Simulation summary

At the EAM (force field) level, TaTiMo<sub>2</sub> [Fm-3m] shows a longitudinal speed of sound in a polycrystal of 5.494 km/s, a transverse speed of sound in a polycrystal of 2.856 km/s and an elastic Debye temperature of 373.8 K.
At the DFT (PBEsol) level, SnGe [F-43m] (-1.6% biaxial strain in the (001) plane) shows a longitudinal speed of sound in a polycrystal of 4.181 km/s, a transverse speed of sound in a polycrystal of 2.343 km/s and an elastic Debye temperature of 255.6 K.
At the PET-OMAD-S (machine-learned potential) level, rock salt RbF [Fm-3m] shows a longitudinal speed of sound in a polycrystal of 3.513 km/s, a transverse speed of sound in a polycrystal of 1.949 km/s and an elastic Debye temperature of 230.3 K. Experimentally, it has a longitudinal speed of sound of 3.42 km/s (rock salt, polycrystal), a transverse speed of sound of 1.828 km/s (rock salt, 295 K, Hill average of single-crystal constants, ultrasonic pulse) and a Debye temperature of 215.1 K (rock salt, single crystal, 295 K, from elastic constants, Hill average of room-temperature elastic constants, ultrasonic pulse).
According to DFT (PBEsol), cubic Li<sub>3</sub>Sb (-0.8% uniaxial strain along [110]) has a longitudinal speed of sound in a polycrystal of 4.538 km/s, a transverse speed of sound in a polycrystal of 2.837 km/s and an elastic Debye temperature of 361.8 K.
At the DFT (PBEsol) level, zinc-blende ZnS [F-43m] (+6.75% shear strain between [001] and [110]) shows a longitudinal speed of sound in a polycrystal of 5.434 km/s, a transverse speed of sound in a polycrystal of 2.852 km/s and an elastic Debye temperature of 355.1 K. In experiments on unstrained ZnS (F-43m), the transverse speed of sound is 2.776 km/s (295 K, Voigt-Reuss-Hill average of measured elastic constants). In experiments on unstrained ZnS (sphalerite, F-43m), the longitudinal speed of sound is 5.38 km/s (isotropic polycrystalline average). In experiments on unstrained ZnS (β (cubic), F-43m), the Debye temperature is 340 K (single crystal).
At the PET-OMAD-S (machine-learned potential) level, half-Heusler NbFeBi shows a longitudinal speed of sound in a polycrystal of 4.625 km/s, a transverse speed of sound in a polycrystal of 2.308 km/s and an elastic Debye temperature of 293.8 K.
According to DFT (PBEsol), γ-CuI has a longitudinal speed of sound in a polycrystal of 3.441 km/s, a transverse speed of sound in a polycrystal of 1.658 km/s and an elastic Debye temperature of 186.8 K. Measurements on it find a longitudinal speed of sound of 2.797 km/s (zincblende, single crystal, 300 K, Hill average of single-crystal constants, ultrasonic pulse) and a Debye temperature of 180 K.
According to DFT (PBEsol), beta-tin Si [I4<sub>1</sub>/amd] has a longitudinal speed of sound in a polycrystal of 7.692 km/s, a transverse speed of sound in a polycrystal of 4.048 km/s and an elastic Debye temperature of 546.0 K. Experimentally, Si (Fd-3m) has a longitudinal speed of sound of 9 km/s (293 K) and a transverse speed of sound of 5.35 km/s (298 K, isotropic average from elastic moduli). Experimentally, Si (diamond-type, Fd-3m) has a Debye temperature of 636 K (calorimetric).
According to PET-MAD-S 1.6 (machine-learned potential), LuLi [Pm-3m] (on the lattice of LuAu) has a longitudinal speed of sound in a polycrystal of 4.109 km/s, a transverse speed of sound in a polycrystal of 1.971 km/s and an elastic Debye temperature of 237.9 K.